Relaxed structures from a DFT study of Pb on Al's site in LaAlO3 (R-3c)

They can include metastable forms and reference structures, such as a clean host or a free molecule. Learned potentials proposed many of the starting structures, and made any amorphous part.

A periodic cell (Al15La16O48Pb, charge -1), relaxed in r2SCAN with forces of up to 0.12 eV/Å left:
80
Lattice="-5.3688 3.0997 8.7405 -5.3688 -3.0997 -8.7405 0 -6.1993 8.7405" pbc="T T T"
La -5.371 -3.095 -5.454
Al -2.684 -1.542 -4.318
O -6.688 -2.405 -3.338
O -5.255 -4.669 -3.242
O -3.997 -2.286 -3.169
Al -5.378 -3.109 -2.178
O -6.749 -3.95 -1.154
La -5.468 -6.115 -1.089
La -7.991 -1.63 -1.059
O -5.499 -1.581 -1.065
La -2.794 -1.552 -1.059
O -4.08 -3.832 -0.999
Pb -5.363 -9.112 -0.173
Al -2.728 -4.694 0.013
O -6.712 -5.601 0.959
O -9.258 -1.059 1.015
O -4.003 -0.823 1.004
La -5.376 -3.12 1.106
O -2.515 -3.086 1.052
O -7.818 -3.198 1.191
O -6.649 -0.742 1.216
O -4.029 -5.228 1.271
O -1.366 -0.716 1.408
O -4.897 -7.664 1.464
Al -8.036 -1.583 2.229
Al -2.73 -1.573 2.232
Al -5.369 -6.15 2.269
O -6.734 -7.169 3.132
O -4.116 -2.438 3.139
O -9.454 -2.393 3.231
O -8.259 0.049 3.248
La -8.106 -4.645 3.27
O -5.671 -4.623 3.28
La -2.671 -4.64 3.279
La -5.393 -0.022 3.303
O -1.44 -2.319 3.436
O -6.768 -2.194 3.448
O -2.941 -0.041 3.376
O -4.013 -6.709 3.574
Al -8.033 -7.741 4.385
Al -5.389 -3.098 4.382
Al -0.019 -3.12 4.4
O -7.673 -6.08 5.184
O -4.001 -4.018 5.262
O -6.686 0.584 5.297
O -9.357 -3.944 5.37
La -5.364 -6.204 5.477
La -8.103 -1.567 5.471
O -5.104 -1.555 5.46
La -2.679 -1.531 5.462
O -2.435 -6.264 5.637
O -1.303 -3.843 5.598
O -6.668 -3.691 5.636
O -3.998 0.914 5.607
Al -7.989 -4.666 6.493
Al -2.801 -4.59 6.539
Al -5.403 -0.07 6.545
O -9.07 -5.926 7.077
O -4.211 -5.462 7.501
O -3.044 -2.889 7.459
O -6.808 -1.082 7.475
La -5.405 -3.102 7.684
O -5.847 1.268 7.655
O -6.743 -5.342 7.772
O -8.38 -3.241 7.755
O -4.093 -0.594 7.834
O -1.854 -4.942 7.969
Al -5.396 -6.195 8.746
Al -2.736 -1.557 8.747
O -6.725 -2.417 9.775
La -5.401 0.049 9.838
La -7.963 -4.663 9.884
O -5.278 -4.66 9.888
O -4.033 -2.277 9.919
La -2.797 -4.652 9.966
Al -5.397 -3.087 10.939
O -6.748 -3.928 11.977
O -5.524 -1.556 12.026
O -4.077 -3.803 12.12
La -5.347 -3.139 14.121

A periodic cell (Al15La16O48Pb, charge +1), relaxed in HSE06 with forces of up to 0.17 eV/Å left:
80
Lattice="-5.3688 3.0997 8.7405 -5.3688 -3.0997 -8.7405 0 -6.1993 8.7405" pbc="T T T"
La -5.369 -3.101 -5.388
Al -2.685 -1.55 -4.369
O -5.229 -4.637 -3.285
O -6.77 -2.435 -3.277
O -4.091 -2.204 -3.264
Al -5.369 -3.1 -2.192
La -5.346 -6.077 -1.112
O -6.657 -3.983 -1.115
O -3.974 -3.777 -1.101
La -7.956 -1.633 -1.107
O -5.49 -1.562 -1.091
La -2.806 -1.59 -1.11
Al -2.686 -4.65 0.001
Al -5.37 0 0.001
Pb -0.001 0 0
O -6.768 -5.606 1.037
O -2.487 -3.046 1.026
O -6.838 -0.624 1.049
O -7.825 -3.147 1.136
La -5.367 -3.1 1.131
O -4.182 -0.931 1.149
O -4.994 -7.63 1.151
O -4.082 -5.192 1.161
O -9.486 -1.138 1.172
O -1.606 -0.496 1.191
Al -5.361 -6.161 2.213
Al -8.024 -1.578 2.215
Al -2.723 -1.562 2.216
O -6.646 -7.18 3.209
O -1.214 -2.17 3.224
O -8.262 0.025 3.235
La -2.681 -4.656 3.294
La -8.061 -4.647 3.288
O -5.614 -4.649 3.292
O -3.923 -2.546 3.271
O -6.587 -2.129 3.284
La -5.366 0.007 3.291
O -3.96 -6.767 3.366
O -9.251 -2.507 3.355
O -2.917 -0.055 3.381
Al -5.37 -3.1 4.371
Al -0.001 -3.1 4.371
Al -2.686 1.549 4.371
O -7.822 -6.145 5.361
O -1.488 -3.693 5.387
La -8.061 -1.543 5.446
O -6.78 0.566 5.376
La -5.371 -6.206 5.454
O -2.475 -6.223 5.506
O -4.152 -4.07 5.459
O -9.525 -4.03 5.518
O -6.817 -3.654 5.472
O -5.126 -1.551 5.451
La -2.678 -1.551 5.451
O -4.094 0.98 5.534
Al -8.016 -4.638 6.526
Al -2.716 -4.622 6.527
Al -5.378 -0.039 6.529
O -9.133 -5.704 7.551
O -6.558 -5.27 7.593
O -1.253 -5.061 7.571
La -5.371 -3.103 7.613
O -2.913 -3.051 7.605
O -6.657 -1.008 7.581
O -5.746 1.429 7.592
O -3.901 -5.577 7.694
O -8.251 -3.153 7.715
O -3.972 -0.595 7.705
Al -2.685 -1.55 8.742
O -5.251 -4.639 9.835
La -2.786 -4.566 9.848
O -6.765 -2.422 9.844
La -7.933 -4.608 9.85
O -4.083 -2.216 9.857
La -5.391 -0.123 9.856
Al -5.37 -3.1 10.935
O -6.648 -3.996 12.007
O -3.97 -3.764 12.02
O -5.511 -1.564 12.029
La -5.369 -3.102 14.132

A periodic cell (Al15La16O48Pb, net moment 1 μB), relaxed in HSE06:
80
Lattice="-5.3688 3.0997 8.7405 -5.3688 -3.0997 -8.7405 0 -6.1993 8.7405" pbc="T T T"
La -5.371 -3.104 -5.483
O -5.232 -4.655 -3.282
O -6.779 -2.442 -3.277
O -4.09 -2.21 -3.27
Al -5.37 -3.107 -2.211
La -5.346 -6.076 -1.097
O -6.648 -3.987 -1.113
O -3.976 -3.775 -1.106
La -7.95 -1.645 -1.096
O -5.492 -1.568 -1.102
La -2.817 -1.601 -1.095
O -6.779 -5.612 1.021
O -2.49 -3.07 1.018
O -6.835 -0.626 1.026
O -4.091 -5.205 1.141
O -7.826 -3.156 1.13
La -5.368 -3.107 1.118
O -4.184 -0.945 1.136
O -5.004 -7.654 1.228
O -9.497 -1.146 1.241
O -1.606 -0.506 1.247
Al -5.358 -6.168 2.21
Al -8.027 -1.589 2.212
Al -2.725 -1.565 2.212
O -6.653 -7.171 3.221
O -1.215 -2.186 3.226
O -8.251 0.024 3.233
La -8.06 -4.67 3.27
La -2.673 -4.657 3.271
O -5.62 -4.646 3.264
O -3.92 -2.559 3.254
O -6.577 -2.129 3.259
La -5.379 0.004 3.27
O -3.942 -6.743 3.389
O -9.232 -2.54 3.388
O -2.947 -0.056 3.398
Al -5.37 -3.106 4.352
Al -8.051 1.542 4.374
Al -2.689 1.546 4.375
La -5.373 -6.227 5.442
O -7.824 -6.147 5.352
O -4.165 -4.099 5.427
O -1.502 -3.705 5.36
O -6.832 -3.647 5.432
O -5.106 -1.562 5.423
La -2.667 -1.551 5.444
La -8.071 -1.543 5.441
O -6.777 0.547 5.356
O -2.442 -6.24 5.54
O -9.552 -4.072 5.549
O -4.114 1.005 5.558
Al -7.982 -4.635 6.514
Al -2.74 -4.604 6.514
Al -5.39 -0.081 6.516
O -6.456 -5.241 7.531
O -2.982 -2.987 7.54
O -6.676 -1.111 7.527
La -5.371 -3.108 7.616
O -8.88 -5.674 7.669
O -3.894 -5.587 7.692
O -1.389 -4.87 7.663
O -8.26 -3.153 7.702
O -3.966 -0.589 7.699
O -5.851 1.202 7.681
Al -5.36 -6.193 8.726
Al -8.05 -1.573 8.725
Al -2.702 -1.553 8.726
O -5.24 -4.653 9.84
La -7.98 -4.637 9.826
La -2.742 -4.598 9.825
O -6.776 -2.441 9.844
La -5.393 -0.087 9.832
O -4.089 -2.217 9.851
Al -5.372 -3.108 10.913
O -6.638 -3.994 12.02
O -3.979 -3.765 12.027
O -5.507 -1.576 12.029
Al -5.372 -0.01 13.114
La -5.373 -3.107 14.077
Pb -5.37 -3.114 17.343

A periodic cell (Al15La16O48Pb, charge -1), relaxed in HSE06:
80
Lattice="-5.3688 3.0997 8.7405 -5.3688 -3.0997 -8.7405 0 -6.1993 8.7405" pbc="T T T"
La -5.371 -3.101 -5.563
Al -8.056 -1.55 -4.353
O -5.233 -4.661 -3.277
O -6.781 -2.445 -3.279
O -4.085 -2.211 -3.268
Al -5.37 -3.107 -2.217
La -5.36 -6.079 -1.083
O -6.646 -3.978 -1.107
O -3.984 -3.771 -1.098
La -7.948 -1.632 -1.082
O -5.491 -1.57 -1.1
La -2.809 -1.605 -1.079
O -6.792 -5.587 1.028
O -2.509 -3.098 1.031
O -6.804 -0.629 1.036
O -4.097 -5.221 1.139
O -7.834 -3.146 1.133
La -5.369 -3.108 1.106
O -4.169 -0.944 1.132
O -5.049 -7.683 1.222
O -9.499 -1.102 1.23
O -1.561 -0.535 1.23
Al -5.361 -6.179 2.197
Al -8.036 -1.581 2.199
Al -2.714 -1.561 2.197
O -6.654 -7.152 3.235
O -3.925 -2.547 3.246
O -1.229 -2.191 3.242
O -8.241 0.017 3.244
La -8.048 -4.67 3.264
O -5.611 -4.644 3.253
La -2.678 -4.645 3.261
O -6.582 -2.133 3.253
La -5.385 -0.003 3.259
O -3.93 -6.746 3.386
O -9.242 -2.547 3.386
O -2.945 -0.041 3.389
Al -5.371 -3.106 4.351
Al -0.006 -3.113 4.387
Al -8.05 1.538 4.386
O -7.84 -6.154 5.373
La -5.363 -6.234 5.443
O -4.158 -4.111 5.404
O -1.49 -3.721 5.377
O -6.845 -3.647 5.409
La -8.083 -1.551 5.444
O -5.097 -1.554 5.406
La -2.666 -1.541 5.445
O -6.771 0.557 5.366
O -2.426 -6.235 5.567
O -9.554 -4.097 5.573
O -4.127 1.011 5.581
Al -7.956 -4.643 6.54
Al -2.744 -4.581 6.537
Al -5.41 -0.098 6.539
O -6.34 -5.216 7.453
O -3.046 -2.896 7.463
O -6.718 -1.215 7.451
La -5.365 -3.102 7.622
O -3.873 -5.596 7.701
O -8.289 -3.162 7.708
O -3.97 -0.558 7.713
O -8.644 -5.65 7.831
O -1.518 -4.695 7.817
O -5.95 1.006 7.823
Al -5.344 -6.182 8.716
Al -8.052 -1.592 8.714
Al -2.718 -1.541 8.717
O -5.238 -4.656 9.841
La -8.02 -4.647 9.843
La -2.713 -4.628 9.836
O -6.78 -2.442 9.842
La -5.386 -0.05 9.839
O -4.085 -2.215 9.851
Al -5.371 -3.107 10.888
O -6.636 -3.994 12.022
O -3.978 -3.759 12.031
O -5.511 -1.575 12.027
La -5.376 -3.11 13.993
Pb -5.363 -3.116 17.115

A periodic cell (Al15La16O48Pb, charge +1), relaxed in DD-RSH-CAM with forces of up to 0.10 eV/Å left:
80
Lattice="-5.3688 3.0997 8.7405 -5.3688 -3.0997 -8.7405 0 -6.1993 8.7405" pbc="T T T"
La -5.368 -3.095 -5.382
Al -2.685 -1.55 -4.369
O -5.231 -4.636 -3.285
O -6.77 -2.437 -3.275
O -4.091 -2.205 -3.263
Al -5.369 -3.1 -2.191
La -5.348 -6.075 -1.115
O -6.656 -3.983 -1.115
O -3.974 -3.776 -1.101
La -7.954 -1.628 -1.109
O -5.488 -1.562 -1.091
La -2.801 -1.592 -1.111
Al -2.685 -4.65 0.001
Al -5.37 0 0.001
Pb -0.001 0 0
O -6.769 -5.599 1.042
O -2.495 -3.05 1.032
O -7.835 -3.145 1.131
La -5.368 -3.102 1.131
O -4.176 -0.927 1.143
O -6.831 -0.628 1.054
O -5.011 -7.629 1.153
O -4.081 -5.202 1.154
O -9.478 -1.126 1.174
O -1.598 -0.513 1.192
Al -5.359 -6.16 2.213
Al -8.025 -1.58 2.215
Al -2.724 -1.56 2.216
O -6.646 -7.17 3.216
O -1.221 -2.172 3.231
O -8.255 0.019 3.243
La -2.682 -4.651 3.295
La -8.054 -4.646 3.291
O -5.598 -4.648 3.291
O -9.261 -2.503 3.348
O -3.931 -2.532 3.272
O -6.593 -2.142 3.283
La -5.366 0.005 3.291
O -3.956 -6.775 3.359
O -2.908 -0.049 3.374
Al -5.37 -3.1 4.371
Al -0.001 -3.1 4.371
Al -2.685 1.55 4.371
O -7.832 -6.151 5.368
O -1.479 -3.696 5.394
La -8.057 -1.548 5.449
O -6.782 0.575 5.383
La -5.374 -6.204 5.451
O -2.485 -6.219 5.5
O -4.146 -4.059 5.459
O -9.518 -4.027 5.511
O -6.809 -3.667 5.471
O -5.142 -1.552 5.45
La -2.685 -1.555 5.453
O -4.094 0.971 5.526
Al -8.015 -4.64 6.526
Al -2.715 -4.62 6.527
Al -5.38 -0.04 6.529
O -9.141 -5.687 7.551
O -6.563 -5.273 7.6
O -1.262 -5.074 7.568
La -5.37 -3.097 7.611
O -2.904 -3.055 7.612
O -6.658 -0.998 7.588
O -5.728 1.429 7.589
O -3.909 -5.572 7.688
O -8.244 -3.15 7.711
O -3.97 -0.6 7.7
Al -2.685 -1.55 8.741
O -5.251 -4.638 9.834
O -6.766 -2.425 9.844
La -7.938 -4.609 9.854
La -2.785 -4.573 9.851
O -4.082 -2.218 9.857
La -5.392 -0.126 9.856
Al -5.37 -3.1 10.933
O -6.648 -3.995 12.005
O -3.969 -3.764 12.018
O -5.508 -1.563 12.026
La -5.371 -3.103 14.125

A periodic cell (Al15La16O48Pb, net moment 1 μB), relaxed in DD-RSH-CAM with forces of up to 0.11 eV/Å left:
80
Lattice="-5.3688 3.0997 8.7405 -5.3688 -3.0997 -8.7405 0 -6.1993 8.7405" pbc="T T T"
La -5.369 -3.101 -5.48
O -5.235 -4.654 -3.281
O -6.779 -2.444 -3.276
O -4.089 -2.212 -3.269
Al -5.37 -3.107 -2.211
La -5.348 -6.073 -1.1
O -6.648 -3.984 -1.114
O -3.976 -3.773 -1.107
La -7.947 -1.638 -1.098
O -5.49 -1.569 -1.103
La -2.812 -1.599 -1.098
O -6.783 -5.608 1.024
O -2.496 -3.074 1.02
O -6.828 -0.629 1.029
O -4.09 -5.212 1.136
O -7.833 -3.154 1.126
La -5.371 -3.111 1.121
O -4.181 -0.944 1.131
O -5.018 -7.653 1.229
O -9.49 -1.139 1.241
O -1.6 -0.519 1.246
Al -5.357 -6.169 2.209
Al -8.029 -1.589 2.212
Al -2.725 -1.563 2.211
O -6.654 -7.164 3.225
O -1.219 -2.186 3.23
O -8.244 0.021 3.238
La -8.055 -4.664 3.271
La -2.674 -4.651 3.272
O -5.607 -4.648 3.264
O -3.926 -2.547 3.255
O -6.582 -2.136 3.26
La -5.377 0.005 3.27
O -3.939 -6.749 3.385
O -9.239 -2.536 3.384
O -2.939 -0.052 3.394
Al -5.37 -3.107 4.352
Al -0.004 -3.11 4.374
Al -8.051 1.541 4.373
Al -2.688 1.547 4.374
O -7.829 -6.152 5.356
La -5.374 -6.226 5.443
O -4.159 -4.091 5.429
O -6.826 -3.657 5.433
O -1.496 -3.707 5.365
O -5.119 -1.561 5.425
La -2.672 -1.556 5.444
La -8.072 -1.549 5.442
O -6.78 0.55 5.361
O -2.45 -6.237 5.534
O -9.547 -4.07 5.542
O -4.112 0.996 5.551
Al -7.983 -4.638 6.516
Al -2.738 -4.603 6.516
Al -5.391 -0.08 6.518
O -6.459 -5.243 7.538
O -2.976 -2.987 7.546
O -6.678 -1.104 7.533
La -5.369 -3.105 7.616
O -8.887 -5.661 7.669
O -3.9 -5.585 7.688
O -1.395 -4.881 7.662
O -8.255 -3.149 7.698
O -3.963 -0.592 7.695
O -5.835 1.205 7.679
Al -5.359 -6.192 8.725
Al -8.05 -1.575 8.724
Al -2.703 -1.553 8.725
O -5.241 -4.652 9.841
La -7.983 -4.64 9.825
La -2.744 -4.602 9.823
O -6.777 -2.445 9.845
La -5.395 -0.091 9.831
O -4.09 -2.217 9.852
Al -5.372 -3.108 10.912
O -6.638 -3.994 12.019
O -3.977 -3.761 12.026
O -5.507 -1.577 12.029
La -5.375 -3.109 14.067
Pb -5.369 -3.112 17.35

A periodic cell (Al15La16O48Pb, charge -1), relaxed in DD-RSH-CAM:
80
Lattice="-5.3688 3.0997 8.7405 -5.3688 -3.0997 -8.7405 0 -6.1993 8.7405" pbc="T T T"
La -5.37 -3.101 -5.56
Al -8.054 -1.55 -4.354
O -5.235 -4.661 -3.276
O -6.781 -2.445 -3.278
O -4.085 -2.212 -3.268
Al -5.37 -3.107 -2.218
La -5.364 -6.078 -1.085
O -6.645 -3.976 -1.107
O -3.985 -3.77 -1.099
La -7.947 -1.628 -1.084
O -5.489 -1.571 -1.102
La -2.806 -1.607 -1.08
O -6.793 -5.583 1.03
O -2.512 -3.101 1.033
O -6.8 -0.631 1.036
O -4.097 -5.226 1.135
O -7.838 -3.145 1.131
La -5.37 -3.109 1.108
O -4.166 -0.942 1.128
O -5.057 -7.678 1.226
O -9.491 -1.099 1.234
O -1.561 -0.545 1.233
Al -5.36 -6.178 2.198
Al -8.037 -1.582 2.2
Al -2.715 -1.56 2.197
O -6.654 -7.147 3.238
O -3.929 -2.538 3.247
O -1.233 -2.193 3.244
O -8.236 0.016 3.246
La -8.047 -4.668 3.266
O -5.601 -4.645 3.253
La -2.678 -4.644 3.263
O -6.587 -2.139 3.254
La -5.385 -0.003 3.26
O -3.929 -6.751 3.385
O -9.248 -2.544 3.385
O -2.939 -0.038 3.387
Al -5.37 -3.106 4.351
Al -0.008 -3.111 4.386
Al -8.05 1.536 4.385
O -7.842 -6.159 5.376
La -5.362 -6.232 5.444
O -4.154 -4.103 5.407
O -6.839 -3.655 5.411
O -1.486 -3.721 5.378
La -8.083 -1.554 5.446
O -5.107 -1.555 5.409
La -2.669 -1.543 5.447
O -6.774 0.559 5.369
O -2.433 -6.235 5.562
O -9.55 -4.093 5.566
O -4.125 1.003 5.574
Al -7.955 -4.645 6.541
Al -2.744 -4.579 6.538
Al -5.412 -0.098 6.54
O -6.345 -5.219 7.461
O -3.041 -2.898 7.47
O -6.718 -1.209 7.46
La -5.364 -3.102 7.621
O -3.879 -5.595 7.697
O -8.285 -3.158 7.703
O -3.967 -0.564 7.709
O -8.653 -5.64 7.823
O -1.522 -4.708 7.808
O -5.937 1.011 7.814
Al -5.342 -6.181 8.715
Al -8.052 -1.595 8.713
Al -2.72 -1.54 8.717
O -5.238 -4.655 9.842
La -8.021 -4.649 9.842
La -2.712 -4.627 9.833
O -6.781 -2.446 9.843
La -5.387 -0.05 9.837
O -4.088 -2.215 9.852
Al -5.372 -3.107 10.888
O -6.635 -3.995 12.022
O -3.977 -3.757 12.03
O -5.513 -1.575 12.026
La -5.375 -3.111 13.989
Pb -5.362 -3.115 17.129

A periodic cell (Al15La16O48Pb, atomic moments summing to 0.9 μB), relaxed in r2SCAN:
80
Lattice="-5.3688 3.0997 8.7405 -5.3688 -3.0997 -8.7405 0 -6.1993 8.7405" pbc="T T T"
Pb -5.369 -3.086 -8.582
La -5.362 -3.091 -5.341
Al -5.366 -6.188 -4.375
O -5.254 -4.625 -3.288
O -6.75 -2.42 -3.289
O -4.089 -2.226 -3.284
Al -5.366 -3.091 -2.174
La -5.349 -6.115 -1.094
O -6.656 -3.965 -1.107
O -3.969 -3.77 -1.103
La -7.995 -1.593 -1.09
La -2.751 -1.564 -1.093
O -5.479 -1.544 -1.102
Al -8.035 -4.645 0.015
Al -2.689 -4.627 0.016
Al -5.377 -0.007 0.014
O -6.765 -5.6 1.041
O -2.495 -3.049 1.042
O -6.837 -0.629 1.045
O -4.893 -7.392 1.058
La -5.368 -3.093 1.119
O -9.336 -1.332 1.072
O -1.867 -0.543 1.061
O -4.056 -5.098 1.214
O -7.767 -3.217 1.207
O -4.279 -0.952 1.211
Al -5.35 -6.114 2.228
Al -7.993 -1.596 2.229
Al -2.759 -1.568 2.229
O -6.63 -7.187 3.182
O -1.193 -2.138 3.189
O -8.277 0.043 3.193
La -2.667 -4.654 3.295
La -8.07 -4.647 3.295
O -5.617 -4.635 3.318
O -3.912 -2.539 3.314
O -6.578 -2.11 3.317
La -5.362 0.027 3.295
O -3.968 -6.759 3.381
O -9.244 -2.476 3.379
O -2.893 -0.049 3.381
Al -8.047 -7.746 4.364
Al -2.687 -7.742 4.365
Al -5.368 -3.093 4.391
O -7.811 -6.146 5.348
O -1.498 -3.677 5.353
O -6.788 0.557 5.353
La -5.361 -6.209 5.471
O -2.507 -6.226 5.51
O -4.155 -4.061 5.483
O -9.514 -3.999 5.514
O -6.811 -3.656 5.487
O -5.134 -1.555 5.482
La -8.067 -1.542 5.471
La -2.676 -1.53 5.471
O -4.075 0.953 5.517
Al -8.013 -4.633 6.53
Al -2.711 -4.612 6.529
Al -5.378 -0.032 6.53
O -9.14 -5.675 7.5
O -1.248 -5.067 7.501
O -5.714 1.459 7.51
O -6.56 -5.266 7.604
La -5.366 -3.09 7.634
O -2.892 -3.04 7.606
O -6.655 -0.977 7.601
O -3.908 -5.558 7.718
O -8.232 -3.128 7.722
O -3.964 -0.597 7.721
La -7.926 -4.602 9.836
O -5.258 -4.635 9.846
La -2.785 -4.56 9.838
O -6.758 -2.417 9.847
La -5.392 -0.122 9.838
O -4.083 -2.225 9.851
Al -5.368 -3.092 10.951
O -6.655 -3.97 12.015
O -3.967 -3.77 12.02
O -5.485 -1.544 12.022
La -5.367 -3.096 14.223
